rhombohedral CuNbO3 (R3c)
functional: r2SCAN+U
volume: 11.2 Å³/atom
measured: CuNbO3 (C2/m): volume = 13.54 Å³/atom (diffraction)

monoclinic AgCu2TaTeSe3 (Cm)
functional: r2SCAN meta-GGA
density: 6.27 g/cm³
energy above competing phases: 6 meV/atom
cohesive energy: 4.07 eV/atom

cubic HfRuTe (F-43m)
functional: r2SCAN meta-GGA
density: 11.02 g/cm³
energy above competing phases: 65 meV/atom
cohesive energy: 5.70 eV/atom

K2H (P-3m1), (01-11) surface
functional: r2SCAN meta-GGA
surface energy: 0.11 J/m2